Calculated properties

We ran r2SCAN+rVV10 on Mn2Au3Sb3 [I-4m2, tetragonal] and found that its average volume per atom is 23 Å³ per atom.
When Ta3N4 [P4/mmm, tetragonal] is calculated with DFT (r2SCAN), the average volume per atom is 12 Å³ per atom.
When ZrO(CO3) [Pbcm, orthorhombic] is calculated with r2SCAN+rVV10, the average volume per atom is 13 Å³ per atom.
When RuSiO4 [C2, monoclinic] is calculated with DFT (r2SCAN), the average volume per atom is 12 Å³ per atom.
When AgAlO2 [P4_2/mcm, tetragonal] is calculated with DFT (r2SCAN), the average volume per atom is 14 Å³ per atom. In experiments on AgAlO2 (P63/mmc), the volume is 11.09 Å³/atom (diffraction).
We ran DFT (r2SCAN) on BaTi2PdAs4 [Pbcm, orthorhombic] and found that its average volume per atom is 21 Å³ per atom.
We ran r2SCAN+U on Co3MnF12 [P-1, triclinic] and found that its average volume per atom is 12 Å³ per atom.
We ran DFT (r2SCAN) on CaFe2Ge2 [C2/m, monoclinic] and found that its average volume per atom is 17 Å³ per atom.
We ran DFT (r2SCAN) on VN [R-3m, rhombohedral] and found that its average volume per atom is 9 Å³ per atom. As measured, VN (Fm-3m) has a volume of 8.77 Å³/atom (diffraction).
When K6Ag6BrF23 [Cm, monoclinic] is calculated with DFT (r2SCAN), the average volume per atom is 17 Å³ per atom.
When CuTi2O5 [C2/c, monoclinic] is calculated with r2SCAN+U, the average volume per atom is 11 Å³ per atom.
We ran DFT (r2SCAN) on Zn3O2 [I-4m2] and found that its average volume per atom is 12 Å³ per atom.